formula & space group & system & functional & theoretical direct gap E$_{g}$,dir [eV] & expt. \\
\hline
KPdH & Cmcm & - & vdW-DF2 & 0.862 & - \\
MgPb$_{2}$S$_{2}$Se & P-3m1 & (11-20) slab, 8.1 Å film & HSE06 & 2.464 & - \\
Ga4BP5 & R3m & (11-20) surface, 5.6 Å film & PBEsol & 0.255 & - \\
SiO$_{2}$ & P2$_{1}$/c & (001) slab, 12.3 Å film & r2SCAN+D3(BJ)-ATM & 6.669 & bulk SiO2 (P42/mnm): optical gap = 8.75 eV (single crystal, 290 K, optical absorption threshold) \\